Simulation summary

Sc2InGaO6 [P-3m1], -2% biaxial strain in the (0001) plane by DFT (PBEsol) => volume 12 Å³/atom
B2 IrAl by rSCAN => volume 13 Å³/atom
ordered Si0.5Ge0.5 [Cm, no. 8], biaxially strained by +0.8% in the (001) plane by GFN1-xTB (tight binding) => volume 23 Å³/atom
magnesium fluoride MgF2 [Imma, no. 74], relaxed from Imma by DFT (PBE) => volume 19 Å³/atom; vs experiment: MgF2 (P42/mnm): volume 10.88 Å³/atom (diffraction)
Tl-In compound TlIn [R-3m, no. 166] by DFT (PBE) => volume 29 Å³/atom
titanium oxide TiO2 [P3221, no. 154], biaxially strained by -0.75% in the (0001) plane by rigid-ion Morse (force field) => volume 19 Å³/atom; vs experiment: unstrained TiO2 (P42/mnm): volume 10.40 Å³/atom (diffraction)
C1 N2 Nb3 [P-3m1, no. 164], biaxially strained by +2.4% in the (0001) plane by PET-MAD-S 1.6 (machine-learned potential) => volume 11 Å³/atom
scandium aluminum oxide ScAl3O6 [R3, no. 146], biaxially strained by -1% in the (0001) plane by rigid-ion Morse (force field) => volume 9 Å³/atom
B2 ZrRu [Pm-3m] by LAK => volume 18 Å³/atom; vs experiment: volume 17.16 Å³/atom (diffraction)
As2 Mg1 Si1 [Pna21, no. 33] by MACE-MPA-0 (machine-learned potential) => volume 24 Å³/atom
AlB2-type TiB2 [P6/mmm, no. 191] by DFT (PBEsol) => volume 8 Å³/atom; vs experiment: volume 8.59 Å³/atom (diffraction)
tantalum molybdenum nitride Ta5MoN6 [P-31m, no. 162] by SevenNet-l3i5 (machine-learned potential) => volume 11 Å³/atom
yttrium scandium nitride YSc2N3 [I4/mmm, no. 139], biaxially strained by +1.6% in the (001) plane by PET-OMat-S (machine-learned potential) => volume 13 Å³/atom
ordered Nb0.5Ta0.5S2 [P2/m, no. 10], at 1 GPa by PBE+D3(BJ) => volume 18 Å³/atom
zirconium indium telluride Zr2InTe3 [P-3m1, no. 164] by DFT (PBE) => volume 29 Å³/atom
gold cadmium tin selenide Au2CdSnSe4 [I-42m, no. 121] by PET-OMat-S (machine-learned potential) => volume 29 Å³/atom